DFT results

At the MACE-MPA-0 (machine-learned potential) level, Al₅RhY (P4/mmm, No. 123) (remark: without LO-TO splitting) shows a highest phonon wavenumber at q = 0 (without LO–TO splitting) of 351 cm^-1. According to vdW-DF3-opt1, gold monoiodide (P3̄m1, No. 164) (remark: without LO-TO splitting) has a highest phonon wavenumber at q = 0 (without LO–TO splitting) of 120 cm^-1. At the r²SCAN level, HfZrIr2As2 (P-4m2) (remark: without LO-TO splitting) shows a highest phonon wavenumber at q = 0 (without LO–TO splitting) of 244 cm^-1. According to HSE06, ScZrY₂P₂ (Immm, No. 71) (-1.6% biaxial strain in the (001) plane) has a mean atomic volume of 20.3 Å3/atom. At the LDA level, TaW (P21/m) shows a DOS near EF (about ±0.2 eV) of 0.691 states/eV per atom, a mean Fermi velocity ⟨vF⟩ of 5.938 10⁵ m/s, a direction-averaged ωp of 7.986 eV and a direction-averaged ρλ of 6.494 10⁻¹⁶ Ω m². According to PBEsol, AlTiSi (P6̄2m, No. 189) (remark: without LO-TO splitting) has a highest phonon wavenumber at q = 0 (without LO–TO splitting) of 433 cm^-1. According to HSE06, Cu2CdIn2Se3S2 (Cm) has a mean atomic volume of 24.3 Å3/atom. At the rMS-RPBEl level, omega-Nb (P6/mmm) (-1.5% uniaxial strain along [1-100]) shows a mean atomic volume of 18.1 Å3/atom. As measured, unstrained Nb (Im-3m) has a volume of 18.56 Å³/atom (diffraction). At the HSE06 level, Ba2WO4 (I4/mmm) shows a calculated energy gap of 0.00 eV. According to r²SCAN-L, GaTiSi (Cmcm, No. 63) (+2.4% biaxial strain in the (001) plane) has a DOS near EF (about ±0.2 eV) of 0.515 states/eV per atom, a ΔE vs. the undeformed cell of 8.249 meV/atom and a mean in-plane stress σ∥ (positive = tensile) of 4.470 GPa. At the AM05 level, Li₂GeMoN₄ (I4̄, No. 82) shows a calculated energy gap of 1.53 eV. At the PET-MAD-S 1.6 (machine-learned potential) level, Mg₂Ba₄Sb₃As (Cm, No. 8) shows a Hill-averaged shear modulus GH of 21.34 GPa, a Young's modulus E in the Hill approximation of 52.66 GPa, a ν (Hill average) of 0.234, a polycrystalline longitudinal sound velocity of 3.638 km/s, a vt (polycrystal) of 2.143 km/s and a Debye temperature ΘD from the average sound velocity of 212.0 K. According to optB86b-vdW, ZnFeSb (P4/nmm) has a DOS near EF (about ±0.2 eV) of 0.681 states/eV per atom. According to PBEsol, Pd₆NbMg (P4/mmm, No. 123) has a bulk elastic modulus of 181 GPa. According to HSE06, Ge₂Si₃C₂ (R3m, No. 160) has a DOS near EF (about ±0.4 eV) of 0.096 states/eV per atom. According to PBEsol, InTi₄C₂P (P6̄m2, No. 187) has a lowest zone-centre optic mode frequency (negative when imaginary) of 81.70 cm^-1, an e-ph resistivity at 300 K (I ∥ ab) of 16.02 μΩ cm, a ρc (phonon-limited, 300 K) of 44.59 μΩ cm, a λe-ph of 0.291 and an electron mean free path (EMFP) at 300 K of 7.651 nm.